At the LDA level, trigonal Cd₄SSeTe₂ (P3m1) (P3m1 ordered phase, 20% dissimilar pairs) shows a computed E_g of 0.00 eV.
At the PBE level, monoclinic InGa₂Al₂As₅ (Cm) (+2% biaxial strain parallel to (001), zero out-of-plane strain) shows an energy relative to the unstrained structure of 8.209 meV/atom and a mean in-plane normal stress in the tension-positive convention of 2.612 GPa.
At the PET-OMat-S (machine-learned potential) level, TiCrAlC (P63mc) (remark: without LO-TO splitting) shows a highest-frequency Γ mode without LO–TO splitting of 676 cm-1.
At the MACE-MPA-0 (machine-learned potential) level, cubic Ba₂OsInO₆ (Fm-3m) (remark: not the ground state) shows an average volume per atom of 14.5 Å³/atom.
According to r2SCAN, rock-salt ZrN (remark: without LO-TO splitting) has a highest-frequency Γ mode without LO–TO splitting of 488 cm-1.
At the PET-OMat-S (machine-learned potential) level, tetragonal TiSi₃O₈ (P-4m2) (under uniaxial strain of -1% in the [001] direction) shows an average volume per atom of 19.0 Å³/atom.
According to TPSS, β-Si₃N₄ (P6₃/m) (+1% biaxial strain parallel to (0001), zero out-of-plane strain) has a computed smallest direct gap of 4.663 eV. In the lab, unstrained Si3N4 (Fd-3m) shows a band gap of 5.05 eV.
According to vdW-DF, tetragonal Ti₂Ta₂NbCo₅ (P4/mmm) ((110)-plane biaxial strain: +1.5%) (remark: doubtful) has an energy relative to the unstrained structure of 2.609 meV/atom.